Simulation summary

CsKCd2SPo2 (space group Cm), +3.6% biaxial strain parallel to (001), zero out-of-plane strain by rev-vdW-DF2 → strain energy per atom 11.30 meV/atom, average in-plane normal stress (+ tensile, − compressive) 1.232 GPa
Pd2AuCu2 (space group C2/m) by r²SCAN → calculated energy gap 0.00 eV
ordered Hf1.5Ti0.5CN (space group P4mm) by PBEsol → C33 585.5 GPa, C44 178.5 GPa, VRH Poisson's ratio 0.198, polycrystalline longitudinal sound velocity 6.745 km s⁻¹, aggregate shear-wave velocity V_S 4.137 km s⁻¹, θ_D^el 604.5 K
Lu2C3N6 (space group R-3c), ε_[1-100] = +0.8%, uniaxial by HSE06 → calculated energy gap 5.41 eV
W2RhNi intermetallic (space group Pmm2) by HSE06 → density of states within about 0.2 eV of the Fermi energy 0.487 states/eV per atom, average band velocity magnitude at E_F 5.702 10⁵ m/s
thallium bismuth telluride Tl3BiTe4 (space group I4/mmm) by r²SCAN (remark: without LO-TO splitting) → highest phonon wavenumber at q = 0 (without LO–TO splitting) 98 1/cm
ordered Ga0.5Al0.5Sb (space group R3m), +1.2% isotropic strain within the (0001) plane by PBEsol → atomic volume 29.3 Å³ per atom
manganese arsenide Mn5As (space group Cmmm) by PBEsol (remark: doubtful) → density of states within about 0.2 eV of the Fermi energy 0.890 states/eV per atom, spin polarisation near the Fermi level 4.83 %, Voigt–Reuss–Hill shear modulus 95.73 GPa, E_Hill 249.0 GPa, max. atomic spin moment m_s 2.396 μ_B, VRH Poisson's ratio 0.300
HfNbWAl9 intermetallic (space group Fmm2) by PBEsol (remark: doubtful) → λ 0.098, electron mean free path λ (300 K) 17.64 nm
ZrS2 (zirconium(IV) sulfide) (space group C2/m) by r2SCAN+D3(BJ) → a-axis lattice constant 6.361 Å, lattice parameter b 3.674 Å, mass per unit volume 3.738 g/cc, mean distance to the closest neighbouring atom 2.563 Å, average distance from Zr to its 6 nearest neighbors 2.563 Å [experiment: ZrS2 (C6 (CdI2 type), P-3m1): density = 3.87 g/cm³ (298 K)]
KAlTe2 (space group I4/mcm) by HISS → atomic volume 32.6 Å³ per atom
RbBiO2 (space group C2/c) by r²SCAN → maximum zone-centre vibrational frequency of the computational cell 553.7 1/cm
Zr3CuAu2Ga3Sn3 (space group P-1) by r²SCAN → atomic volume 18.8 Å³ per atom
RbTlBa2Br6 (space group R3) by r²SCAN → static k value 6.9
palladium platinum hydride PdPtH6 (space group R-3), +0.8% isotropic strain within the (10-10) plane by LDA → density of states within about 0.2 eV of the Fermi energy 0.134 states/eV per atom, strain energy per atom 0.077 meV/atom, average in-plane normal stress (+ tensile, − compressive) 0.415 GPa
LaYO2H2 (space group P-4m2) by r²SCAN → static k value 16.5
Ta4WRu3 (space group I4/mmm) by r2SCAN-L → density of states within about 0.2 eV of the Fermi energy 0.848 states/eV per atom
Li6ZrSn intermetallic (space group Amm2) by PET-OMat-S (machine-learned potential) → atomic volume 19.4 Å³ per atom
Na3SeO4H (space group P-43m) by MACE-MPA-0 (machine-learned potential) → bulk modulus 36 GPa
GaAlSe3 (space group Cmc21) by r2SCAN+D3(BJ) → atomic volume 22.8 Å³ per atom
Sr2SH2 (space group P-3m1) by PBEsol → atomic volume 20.3 Å³ per atom
L12 TiCo3, -2.4% isotropic strain within the (111) plane by r²SCAN (remark: doubtful) → atomic volume 11.1 Å³ per atom [experiment: unstrained TiCo3 (Pm-3m): volume = 11.38 Å³/atom (diffraction)]
Cd3SnSeTe3 (space group R3m) by HSE06 → atomic volume 35.9 Å³ per atom
beryllium zinc selenide BeZnSe2 (space group P3m1), ε_[0001] = -3%, uniaxial by OFR2 → strain energy per atom 8.043 meV/atom, σ (uniaxial, tension positive) -4.358 GPa